Simulation summary

Task: estimate the SevenNet-0 (machine-learned potential) result for FeCoNi (I4mm, tetragonal) (-1% biaxial strain in the (100) plane).
Answer: volume per atom 10.7 Å³ per atom

Q: What does SevenNet-l3i5 (machine-learned potential) give for ordered Mg0.75Zn0.25F2 (Immm, orthorhombic)?
A: The formation enthalpy is -3.27 eV/atom.

Q: What does GGA-PBEsol give for Si2GeSn (P3m1) (-2.25% uniaxial strain along [1-100])?
A: The volume per atom is 23.6 Å³ per atom.

Q: What does LDA give for CuPt-ordered In0.5Ga0.5Sb (R3m, rhombohedral) (-1% biaxial strain in the (0001) plane) (remark: without LO-TO splitting)?
A: The maximum zone-center phonon frequency (no LO-TO splitting) is 215 cm^-1.

Task: estimate the GGA-PBE result for SnGe2O6 (P1, triclinic) (P1 order with 67% unlike pairs).
Answer: E_rel (reference: C2 ordering, 67% unlike pairs) 0.009 meV/atom

Q: What does MACE-MPA-0 (machine-learned potential) give for AgCo3 (Pm-3m, cubic)?
A: The formation enthalpy is 0.38 eV/atom.

Task: estimate the GGA-PBE result for Mg2GeO4 (magnesium orthogermanate) (P-3m1, trigonal) (+1% biaxial strain in the (0001) plane, other dimensions held).
Answer: static dielectric constant ε_0 9.7

Q: What does HSE06@PBE give for Zn3In2S6 (P3m1, trigonal) (+1.2% biaxial strain in the (0001) plane)?
A: The calculated smallest direct gap is 1.195 eV.
In the lab, unstrained Zn3In2S6 (P3m1) shows a band gap of 2.8 eV (optical absorption).

Task: estimate the PBEsol+U result for BaPbTi2O6 (Pmm2, orthorhombic) (on the lattice of BaPbZr2O6).
Answer: calculated smallest direct gap 2.206 eV

Task: estimate the LDA result for ordered CdTe0.5S0.5 (P-4m2, tetragonal).
Answer: calculated smallest direct gap 0.205 eV

Q: What does MACE-MPA-0 (machine-learned potential) give for InN (indium nitride) (P-6m2, hexagonal)?
A: The total energy per atom referenced to the wurtzite (B4) structure is 488.2 meV/atom.

Q: What does GGA-PBE give for TiTaC2 (P-6m2) (remark: doubtful: it includes the strain energy of another functional's geometry)?
A: The formation enthalpy is -0.62 eV/atom.

Q: What does PBE+U give for Na2CaV2O7 (I4/mmm, tetragonal)?
A: The volume per atom is 11.9 Å³ per atom.

Q: What does GGA-PBE give for Cd3SeTe2 (I-4m2) (-2.4% uniaxial strain along [100])?
A: The hole effective mass (harmonic mean over directions) is 0.109 mₑ, the strain energy E_s is 2.489 meV/atom and the uniaxial stress σ (positive in tension) is -0.970 GPa.

Task: estimate the optB86b-vdW result for P (Cmce).
Answer: density of states within about 0.2 eV of the Fermi energy 0.027 states/eV per atom

Q: What does MS2 give for InS (R3m)?
A: The calculated electronic band gap is 1.11 eV.
Experimentally, InS (orthorhombic, Pnnm) has a band gap of 1.9 eV.